Q: What does r2SCAN meta-GGA give for RuPdAs6 [C2/m]?
A: The mean atomic volume is 19.6 Å^3/atom.

Task: estimate the r2SCAN+rVV10 result for NaAu2Sb2 [#12].
Answer: mean atomic volume 24.4 Å^3/atom

Task: estimate the r2SCAN meta-GGA result for SrRh2SnP [#129].
Answer: mean atomic volume 19.0 Å^3/atom

Q: What does r2SCAN meta-GGA give for NbWIr2 [#123]?
A: The mean atomic volume is 15.3 Å^3/atom.

Task: estimate the r2SCAN+rVV10 result for Ba4BiTe2Br [I4/mmm].
Answer: mean atomic volume 42.8 Å^3/atom

Measurements on C3H5CdCl3N2 (C2/c) find a volume of 14.01 Å³/atom (173 K, diffraction).
Task: estimate the r2SCAN+rVV10 result for C3H5CdCl3N2 [#15].
Answer: mean atomic volume 13.7 Å^3/atom

Q: What does r2SCAN meta-GGA give for Li2CuF5 [C2/c]?
A: The mean atomic volume is 10.0 Å^3/atom.

Task: estimate the r2SCAN meta-GGA result for Pd6InSb [#187].
Answer: mean atomic volume 16.1 Å^3/atom

Task: estimate the r2SCAN+rVV10 result for Ba2Cu2PuSe5 [C2/m].
Answer: mean atomic volume 25.7 Å^3/atom

Task: estimate the r2SCAN meta-GGA result for Ta6MoFe [#139].
Answer: mean atomic volume 16.8 Å^3/atom

Q: What does r2SCAN meta-GGA give for Au4Si [#20]?
A: The mean atomic volume is 18.3 Å^3/atom.

Task: estimate the r2SCAN meta-GGA result for Nb4Al [Fmmm].
Answer: mean atomic volume 17.6 Å^3/atom

Q: What does r2SCAN meta-GGA give for Ag8Au2Zn3 [#2]?
A: The mean atomic volume is 17.4 Å^3/atom.

Task: estimate the r2SCAN+rVV10 result for ordered TaSe0.5S1.5 [#187].
Answer: mean atomic volume 20.3 Å^3/atom

Q: What does r2SCAN+rVV10 give for KZnPS4 [#11]?
A: The mean atomic volume is 24.1 Å^3/atom.

Task: estimate the r2SCAN+U result for ZnVO(PO4) [#15].
Answer: mean atomic volume 11.5 Å^3/atom